Simulation summary

With LDA, we obtain for silver aluminum sulfide [P3m1, trigonal] (+1% biaxial strain in the (10-10) plane) a calculated band gap of 1.63 eV. In the lab, unstrained AgAlS2 (I-42d) shows a band gap of 3.13 eV (single crystal, room-temperature gap).